Simulation summary

* LaPd2Sb2 (P4/nmm, No. 129): GGA-PBE mean density of states in a window of roughly ±0.2 eV centred on E_F 0.342 states/eV per atom
* molybdenum dioxide(001) slab (Fd-3m, No. 227), film thickness 8.1 Å: BLYP mean density of states in a window of roughly ±0.2 eV centred on E_F 0.516 states/eV per atom
* Ag2AlCu (Cm, No. 8): LDA mean density of states in a window of roughly ±0.2 eV centred on E_F 0.269 states/eV per atom, Fermi-surface average of v_F 10.40 10⁵ m/s
* Hf2NbN3 (Cmcm), (001) surface, 8.9 Å film: r²SCAN+rVV10 mean density of states in a window of roughly ±0.2 eV centred on E_F 0.385 states/eV per atom
* Ni2MnGa (I4/mmm), (100) surface, 5.7 Å film: GGA-PBE mean density of states in a window of roughly ±0.2 eV centred on E_F 0.663 states/eV per atom, spin polarization near the Fermi level -31.79 %, maximum site-projected spin moment 3.785 μ_B
* S2SeTeZr2 (Pm, No. 6): WC (remark: doubtful) mean density of states in a window of roughly ±0.2 eV centred on E_F 0.141 states/eV per atom
* AuNiSn8(010) slab (C222, No. 21), film thickness 11.6 Å: r²SCAN (remark: doubtful) mean density of states in a window of roughly ±0.2 eV centred on E_F 0.433 states/eV per atom
* orthorhombic nickel germanide(010) slab (Pnma, No. 62), film thickness 3.5 Å: r²SCAN mean density of states in a window of roughly ±0.2 eV centred on E_F 0.740 states/eV per atom
* calcium diantimonide(010) slab (P21/m, No. 11), film thickness 10.7 Å: GGA-PBEsol mean density of states in a window of roughly ±0.2 eV centred on E_F 0.612 states/eV per atom
* CHfW, film with its surfaces parallel to the (11-20) planes, about 8 Å thick, with tantalum in place of the outermost hafnium: rev-vdW-DF2 mean density of states in a window of roughly ±0.2 eV centred on E_F 0.568 states/eV per atom
* copper diselenide(001) slab (Pnnm, No. 58), film thickness 9.5 Å: r²SCAN mean density of states in a window of roughly ±0.2 eV centred on E_F 0.582 states/eV per atom
* NbV (Cmmm), (010) surface, 18.6 Å film: GGA-PBEsol mean density of states in a window of roughly ±0.2 eV centred on E_F 1.487 states/eV per atom
* O4RuTi(010) slab (Cmmm, No. 65), film thickness 10.0 Å: GGA-PBE mean density of states in a window of roughly ±0.2 eV centred on E_F 0.468 states/eV per atom, spin polarization near the Fermi level -21.46 %, maximum site-projected spin moment 0.870 μ_B
* GeSiTi2, film with its surfaces parallel to the (010) planes, slab thickness of about 7 Å, surface indexed in the ordered cell: LDA mean density of states in a window of roughly ±0.2 eV centred on E_F 0.756 states/eV per atom
* CoNi (R-3m, No. 166): AM05 mean density of states in a window of roughly ±0.2 eV centred on E_F 1.083 states/eV per atom, Fermi-surface average of v_F 3.441 10⁵ m/s, spin polarization near the Fermi level -70.29 %, maximum site-projected spin moment 1.575 μ_B; vs lab value: CoNi (alloy, Fm-3m): ordered moment = 1.8 μB (for Co, neutron diffuse scattering)
* Mo3Al (Immm), (010) surface, 4.4 Å film: PW91 mean density of states in a window of roughly ±0.2 eV centred on E_F 1.165 states/eV per atom
* dihafnium sulfide(10-10) slab (P63/mmc, No. 194), film thickness 11.7 Å: GGA-PBE mean density of states in a window of roughly ±0.2 eV centred on E_F 0.743 states/eV per atom
* MnBi (P63/mmc), (10-10) surface, 3.7 Å film: GGA-PBE mean density of states in a window of roughly ±0.2 eV centred on E_F 0.488 states/eV per atom, spin polarization near the Fermi level -43.43 %, maximum site-projected spin moment 3.515 μ_B
* CHfNZr(11-20) slab (R3m, No. 160), film thickness 4.9 Å: rev-vdW-DF2 mean density of states in a window of roughly ±0.2 eV centred on E_F 0.416 states/eV per atom
* GaHg2Pb2Pt(11-20) slab (R-3m, No. 166), film thickness 9.5 Å: r²SCAN mean density of states in a window of roughly ±0.2 eV centred on E_F 0.390 states/eV per atom
* indium bismuthide(100) slab (P4/nmm, No. 129), film thickness 4.9 Å: GGA-PBE (remark: doubtful) mean density of states in a window of roughly ±0.2 eV centred on E_F 0.223 states/eV per atom
* AgAl(10-10) slab (P-3m1, No. 164), film thickness 5.1 Å: GGA-PBE (remark: doubtful) mean density of states in a window of roughly ±0.2 eV centred on E_F 0.388 states/eV per atom
* C3Ta2Zr(001) slab (Immm, No. 71), film thickness 4.8 Å: GGA-PBE mean density of states in a window of roughly ±0.2 eV centred on E_F 0.686 states/eV per atom
* CoNi2Si6 (I4/mmm, No. 139): r²SCAN mean density of states in a window of roughly ±0.2 eV centred on E_F 0.144 states/eV per atom